Calculated properties

Compound & Space group & System & experimental value & Theory & Remark & Result \\
\hline
Na3AlSiSe & Ima2 & - & - & HSE06@PBE & - & calculated E_g 1.26 eV \\
Ti2AgCu & P4mm & shear strain of +1.12% between the [001] and [100] directions & - & PBEsol & - & density of electronic states g(E) within roughly 0.2 eV on either side of the Fermi level 0.583 states/eV per atom; Fermi-surface average of v_F 3.714 10⁵ m/s; ΔE vs. the undeformed cell 0.566 meV/atom; shear stress 1.055 GPa \\
Co3CdN & Pm-3m & spins alternating (111) planes & - & PBEsol & - & net magnetic moment μ 0.00 μB/atom \\
InBTeF4 & F-43m & - & - & LDA & doubtful & density of electronic states g(E) within roughly 0.2 eV on either side of the Fermi level 0.089 states/eV per atom \\
TiSi3C4 & P-4m2 & +2.4% [001] uniaxial strain & - & GFN1-xTB (tight binding) & - & ΔE vs. the undeformed cell 3.618 meV/atom; tension-positive uniaxial stress 4.321 GPa \\
SrMnSi2O6 & C2/c & - & - & r2SCAN & - & highest spin moment of any atom 4.570 μB \\
AlInGa6Sb8 & F-43m & at 0.5 GPa & - & r2SCAN & - & a 12.35 angstrom; theoretical density 5.409 g/cm3; mean NN distance 2.662 angstrom; minimum first-shell distance around Al 2.680 angstrom; maximum distance from Al to its first-shell neighbors 2.680 angstrom; relative volume variation -0.934 % \\
CdZnSSe & P3m1 & +1.2% uniaxial strain along [0001] & Cd0.5Zn0.5S0.5Se0.5 (wurtzite, P63mc): band gap 2.45 eV (film, 300 K, optical transmission) & PBEsol & - & calculated E_g 0.52 eV \\
GeBiSb3S7 & P3m1 & - & - & rVV10 & - & E_f -0.39 eV per atom \\
Sr2HfSnO6 & Fm-3m & - & - & PBE & - & CBM effective mass 0.34 m_0 \\
ordered Y3Al0.5Ga0.5N4 & C2/m & - & - & PBE & doubtful & CBM effective mass 0.28 m_0 \\
VZrTiN3 & P3m1 & - & - & PET-OMat-S (machine-learned potential) & - & average volume per atom 10.2 Å3/atom \\